First-principles data

rhombohedral Ca3S8SnSr3 (R-3m, #166) | PET-OMAD-S (machine-learned potential) | VRH shear modulus G 29.97 GPa | modulus of elasticity (Hill average) 74.79 GPa | elastic constant C11 85.55 GPa | elastic constant C12 28.06 GPa | elastic constant C13 32.89 GPa | elastic constant C33 86.31 GPa
monoclinic GaInSe2Te (Cm, #8), (001) biaxial strain, ε = -1.5% | r²SCAN+D3(BJ) | lowest zone-center optical phonon frequency (negative if imaginary) 14.80 cm^-1
AgLaZnIn2 (I4mm) | HSE | V/N 24 A^3/atom
monoclinic PdPt3Si2 (Cm, #8) | GGA-PBEsol | lowest zone-center optical phonon frequency (negative if imaginary) 97.78 cm^-1
orthorhombic Hf3SeTe (Cmcm, #63) | DFT-LDA (remark: doubtful: it includes the strain energy of another functional's geometry) | alloy formation enthalpy from the I4/mmm parent compounds Hf3Te2 and Hf3Se2 11.82 meV atom⁻¹
BiSe2 (P-1) | AFQMC | cohesive energy of the solid 2.884 eV per atom
trigonal ordered CaAuP0.5Sb0.5 (P3m1, #156), 3 GPa | r²SCAN | lowest zone-center optical phonon frequency (negative if imaginary) 56.72 cm^-1
Zr2Si3C4Ge (R3m), at 6 GPa | r²SCAN | unit cell dimension a 3.385 Å | D_calc 4.571 g cm⁻³ | mean nearest-neighbor separation 1.979 Å | average Zr-site bond length (4 nearest neighbors) 2.141 Å
fluorite-type F2Sr, initial structure: fluorite | GGA-PBEsol | compression modulus 74 GPa; vs expt.: bulk modulus = 69 GPa
orthorhombic ordered In0.4Al0.6As0.6P0.4 (Imm2, #44), 2 GPa | r²SCAN | V/N 23 A^3/atom
trigonal P2Sr3 (P-3m1, #164) | GGA-PBEsol | compression modulus 39 GPa
rutile-type O2Si | PET-OMAD-S+D3(BJ) (machine-learned potential) | V/N 8 A^3/atom; vs expt.: volume = 7.77 Å³/atom (300 K, diffraction)